Calculated properties

Task: estimate the DFT-PBEsol result for Hf₂V₃Os [R-3m] (remark: doubtful: the average over energy may be far from the value at the Fermi level itself, and can even change the other way).
Answer: average DOS within approximately ±0.2 eV of the Fermi level 0.927 states/eV per atom

Q: What does v2-sregTM give for L10 CoPt [P4/mmm]?
A: The average DOS within approximately ±0.2 eV of the Fermi level is 0.831 states/eV per atom, the Fermi velocity averaged over the Fermi surface is 4.417 10⁵ m/s, the spin polarization near the Fermi level is -55.05 % and the largest on-site spin moment is 1.945 μ_B.
In the lab, it shows an ordered moment of 1.7 μB (for Co, on a powder).

Task: estimate the AM05 result for CaPdGaGe [R3m].
Answer: average DOS within approximately ±0.2 eV of the Fermi level 0.426 states/eV per atom and Fermi velocity averaged over the Fermi surface 6.144 10⁵ m/s

Q: What does GAM give for Zr5Se4 [I4/m] (-2% uniaxial strain along [110])?
A: The average DOS within approximately ±0.2 eV of the Fermi level is 0.618 states/eV per atom.